| Crystal | Symmetry | Case | Method | Remark | Result | measured |
|---|---|---|---|---|---|---|
| GaAl2P3 | Imm2 | - | SevenNet-l3i5+D3(BJ) (machine-learned potential) | - | formation energy -0.53 eV/atom | - |
| In2SeS | - | two-dimensional crystal | DFT-PBE | doubtful | electron affinity 4.52 eV | - |
| Co2NiAl | I4/mmm | - | DFT-PBEsol | - | magnetic moment 0.69 μB/atom | - |
| TiVGa5 | Pmc21 | +1% biaxial strain in the (010) plane | PET-OMAD-S (machine-learned potential) | - | volume 15.6 Å³/atom | - |
| TiSiC2 | P3m1 | (0001) plane strained biaxially by +3.6%, remaining dimensions unchanged | DFT-PBE | - | lowest optical phonon at the zone centre (negative if imaginary) 60.06 cm⁻¹; mean electronic relative permittivity 12.67; long-wavelength refractive index (mean over directions) 3.560 | - |
| CsCl-type LiHg | - | - | DFT-PBEsol | doubtful | volume 17.6 Å³/atom | volume = 17.76 Å³/atom (diffraction) |
| carbon | - | two-dimensional crystal, uniaxial strain of +2% in the sheet plane, transverse to the shortest primitive vector | revPBE | - | lowest optical phonon at the zone centre (negative if imaginary) 861.3 cm⁻¹ | - |
| Pd3Pt | Pm-3m | using the Fe3Pt cell parameters | WC | - | calculated band gap 0.00 eV | - |
| BiScSeTe2 | - | two-dimensional crystal | DFT (r2SCAN) | - | calculated band gap 1.34 eV | - |
| MgSnN2 | R3m | on the lattice of MgGeN2 | rSCAN | - | calculated band gap 0.68 eV | unstrained MgSnN2 (alloy, Fm-3m): band gap = 2.3 eV |
| K2Zn6O7 | P42/mnm | under biaxial strain of +0.75% in the (100) plane | DFT (r2SCAN) | - | electron effective mass 0.26 m_e | - |
| Sr2PtSO6 | I4/m | - | DFT-PBE | - | electron effective mass 1.29 m_e | - |